First-principles data

CuHgTeI in Pna21, #33 was studied in an optimally tuned hybrid (PBE-based, with a spin-orbit correction), where its computed direct–fundamental bandgap difference (optimally tuned hybrid functional) equals 0.00 eV.

Sn5SbTe4 in I4/mmm, #139 was studied in optB86b-vdW, where its heat of formation equals -0.23 eV per atom.

Within DFT-r2SCAN, Ba2ZnN2 in I4/mmm, #139 is found to have a phonon thermal conductivity κph in the direction where it is highest, from the Boltzmann equation with r2SCAN at room temperature of 3.25 W/m-K and a r2SCAN isotope effect P = (κ_pure − κ_nat)/κ_nat on the lattice thermal conductivity at room temperature of 0.7 %.

Within Meep, on r2SCAN, TlY5Se4 in I4/m is found to have a wire-grid PER at 365 nm of 13.1 dB and a 365 nm transmittance as a wire-grid polarizer of 62 %.

Within Boltzmann equation in r2SCAN+U, with O's mass set to 27, CuCrO2 in R-3m (temperature: 300, grain: 20, mass of: O, mass: 27.0) (remark: without scattering by spins) is found to have a b-axis lattice thermal conductivity κl at room temperature from Boltzmann transport theory in r2SCAN+U, with one element assigned a different mass of 53.03 W/m-K, a c-axis lattice thermal conductivity at room temperature from the Boltzmann transport equation in r2SCAN+U with the atomic mass of one element modified of 58.41 W/m-K and a r2SCAN+U mean phonon thermal conductivity κph from the Boltzmann transport equation for 20 nm grains at room temperature with the mass of one atomic species altered of 14.55 W/m-K.

Within DFT-r2SCAN, Ti2SnO6(21-31) in P-31m, #162 is found to have a surface energy γ of 1.13 J m-2.

ThTa2O7(40-1) in C2/m, #12 was studied in DFT-r2SCAN, where its surface energy γ equals 0.97 J m-2.

gamma-CuBr was studied in DD-r2SCANH with spin-orbit coupling, where its computed E_gap equals 2.65 eV. Measurements on it find a band gap of 3.07 eV (zinc blende, 0 K, direct).

Within HSE06+D3, SrPH in R3m, #160 is found to have a HSE06 maximum zone-center phonon frequency without the non-analytical term correction of 2231 1/cm, a HSE06 Raman efficiency of the most intense line above 50 cm⁻¹ of 2848.8 10⁻⁹ per cm and steradian, a strongest-peak-to-total Raman area ratio A_peak/A_total (HSE06) of 79 %, a HSE06 differential Raman cross section per unit volume summed over all non-LO lines above 50 cm⁻¹ of 3604.3 10⁻⁹ per cm and steradian and a dominant Raman peak frequency from the HSE06 hybrid functional of 2231 1/cm.

Within DFT-r2SCAN, Mo2NiB2 in Immm, #71 is found to have an average volume per atom of 10.2 Å^3/atom. In experiments on it, the volume is 10.23 Å³/atom (diffraction).

Within DFT-r2SCAN, Ti2Sn3O10 in P21 is found to have a ρ of 5.92 g/cm3, a formation energy ΔEcp relative to the most competing phases of 23 meV/atom and an E_coh of 5.60 eV per atom.

HgIn4P4S in I-4, #82 was studied in DFT-r2SCAN, where its heat of formation equals -0.34 eV per atom.

Na3Sr2TaO6 in Fddd was studied in PBE0, where its computed smallest valence-to-conduction band separation at the same k-point equals 6.15 eV, its ρ equals 5.06 g/cm3 and its formation energy ΔEcp relative to the most competing phases equals 10 meV/atom.

Mg3Fe8Al in P3m1, #156 was studied in Meep, on r2SCAN, where its wire-grid PER at 365 nm equals 23.8 dB and its 365 nm transmittance as a wire-grid polarizer equals 66 %.

Within r2SCAN with spin-orbit coupling, by independent particles and with the shift to HSE06's gap, chalcopyrite CdSiAs2 in I-42d (gap: HSE06, wavelength: 589, thickness: 500) is found to have a spread in the absorption edge across light polarizations with SOC of 0.27 eV, an α_SOC(589 nm) of 3.96 per μm, a maximum theoretical photovoltaic efficiency of a 500 nm thick absorber layer including spin-orbit coupling of 25.6 % and an IPA optical dielectric constant including spin-orbit interaction of 10.68.

Within r2SCAN+rVV10, CuBe2GaSe4 in I-4 is found to have a magnetization M of 0.00 Bohr magnetons per atom.

Within Boltzmann equation in r2SCAN, CuHgSe2 in P21/c, #14 (temperature: 300, grain: 20) is found to have a mean relative spectral width of the phonon modes at room temperature from Boltzmann transport theory at the r²SCAN level of 15.64 %.

As16S17 in P2 was studied in r2SCAN+rVV10, where its ρ equals 3.37 g/cm3, its formation energy ΔEcp relative to the most competing phases equals 26 meV/atom and its E_coh equals 3.21 eV per atom.

scheelite-type NaNdMo2O8 was studied in a fit to the RPA's screening (on r2SCAN's bands), where its screening wave vector equals 1.37 Å⁻¹.

Zr4FePt(110) in I422, #97 was studied in DFT-r2SCAN, where its surface energy γ equals 1.85 J m-2.

Within PBE0, CsMgPdF5 in Imma, #74 is found to have a computed smallest valence-to-conduction band separation at the same k-point of 4.12 eV, a ρ of 4.48 g/cm3 and a formation energy ΔEcp relative to the most competing phases of -16 meV/atom.

ordered Sr0.5Ca0.5Zn in Pmc21, #26 was studied in r2SCAN, with independent particles, where its film extinction coefficient at 365 nm equals 1.68 and its optical constant n of the film at a wavelength of 365 nm equals 1.10.

Within r2SCAN+rVV10, wurtzite ZnTe in P63mc, #186 (temperature: 300) is found to have a phonon thermal conductivity κph in the direction where it is highest, from the Boltzmann equation with r2SCAN at room temperature of 17.34 W/m-K, a direction-averaged phonon thermal conductivity of the isotopically pure crystal at room temperature from the Boltzmann transport equation with r2SCAN of 17.70 W/m-K, a four-phonon scattering rate of heat-carrying phonons normalized to their total rate at room temperature (Boltzmann equation, r2SCAN functional) of 22.0 %, a MFP below which phonons contribute 50% of κ_lat at room temperature (r²SCAN, BTE) of 331.2 nm, a r2SCAN phonon thermal conductivity in the a direction at room temperature from Boltzmann transport theory of 16.97 W/m-K and a r2SCAN lattice thermal conductivity κL in the b direction at room temperature from the phonon Boltzmann equation of 16.97 W/m-K. Experiment gives ZnTe (F-43m) a thermal conductivity of 0.18 W/(cm K) (300 K, lattice part).

Within r2SCAN+U, spinel CdFe2O4 in Fd-3m, #227 is found to have a ρ of 5.75 g/cm3 and a formation energy ΔEcp relative to the most competing phases of 15 meV/atom. In the lab, it shows a density of 5.76 g/cm³ (spinel, X-ray density).

Within r2SCAN, Reuss's bound at 300 K, Fe3Co4Al in Im-3m is found to have a r2SCAN Reuss-averaged bulk modulus at room temperature of 192.8 GPa.

GaAlSnTe in Cc, #9 was studied in DFT-HSE06, where its computed E_gap equals 1.20 eV.

Within DFT-r2SCAN, Sc2UO6 in P321 is found to have a shear modulus G of 54 GPa and an E of 145 GPa.

Within DFT-r2SCAN, CuNpSe2 in P21/c is found to have a magnetization M of 1.00 Bohr magnetons per atom.

Within phonons alone in PBEsol, with the spins held in order, at 300 K, D03 FeCo3 is found to have a phonon-limited electron MFP at room temperature of 39.1 nm and a resistivity due to electron-phonon scattering at room temperature of 3.66 micro-ohm cm.

Within Boltzmann equation in r2SCAN+rVV10, MoO(PO4) in P4/n, #85 (remark: without scattering by spins) is found to have a maximum-to-minimum directional phonon thermal conductivity ratio at room temperature from vdW-corrected r²SCAN of 2.32, a lowest directional κL at room temperature (r2SCAN, phonon BTE) of 5.64 W/m-K and a BTE-calculated mean phonon thermal conductivity κph at room temperature using the r²SCAN functional of 10.59 W/m-K.

PrPd4Ag in F-43m, #216 was studied in DFT-r2SCAN, where its incompressibility equals 131 GPa.

Within DFT-r2SCAN, CaMg3O4 in Pm-3m, #221 is found to have an incompressibility of 148 GPa.